Simulation summary

PBE predicts that Ge2Si3(100) (No. 12) (5.7 Å film, hydrogen-capped) has an electron affinity χ of 3.4 eV.
Experimentally, bulk AlP (cubic, F-43m) has a band gap of 2.42 eV. PBE+D3 gives the (110) surface of zinc-blende AlP (F-43m) (9.6 Å film) a theoretical bandgap energy of 1.0 eV.
PBEsol gives a neutral Pt vacancy in L12 Pt3Fe (Pm-3m) (32-atom cell, Fe-rich) a ΔEf of 1.4 eV.
PW91 gives a neutral aluminum antisite on the copper site in CoCuAl2 (No. 123) (32-atom cell, from the pure elements) (remark: doubtful: it includes the strain energy of another functional's geometry) a ΔEf of 0.9 eV.
As measured, In2O3 (Ia-3) has an ionisation energy of 8.15 eV. HSE06@PBE gives corundum-type indium oxide(0001) (No. 167) (7.3 Å film) a valence band maximum below the vacuum level of 7.9 eV.
PBE predicts that RbCuTe (No. 129) has an a-axis lattice constant of 4.722 Å, a unit-cell parameter c of 8.135 Å, a calculated density of 5.064 g/cc, an average nearest-neighbour interatomic distance of 3.028 Å and a shortest interatomic distance of 2.757 Å.
PBEsol predicts that Cd5SeTe4(11-20) (No. 160) (9.2 Å film) has a valence band maximum below the vacuum level of 5.4 eV.
Experimentally, MoN (phase not stated) has a work function of 5.33 eV (capacitor top electrode material). PBE predicts that delta2-molybdenum mononitride(10-10) (5.0 Å film) has a workfunction of 4.8 eV.
In the lab, Mn3Pt (Pm-3m) shows a volume of 14.08 Å³/atom (diffraction). PBEsol gives Mn3Pt (No. 194) an average volume per atom of 11 Å³ per atom.
PBE gives a neutral zinc-site vacancy in Au2ZnSiO4 (No. 164) (32-atom cell) (remark: doubtful) a N(E) within ~0.4 eV of EF of 0.661 states/eV per atom.
r2SCAN gives strontium at the lanthanum position in lanthanum hexaboride (LaB6) (No. 221) (1 in 4) a N(E) within ~0.4 eV of EF of 0.114 states/eV per atom.
vdW-DF predicts that the (11-20) surface of MoSiC2 (P3m1) (7.8 Å film) has a theoretical bandgap energy of 0.0 eV.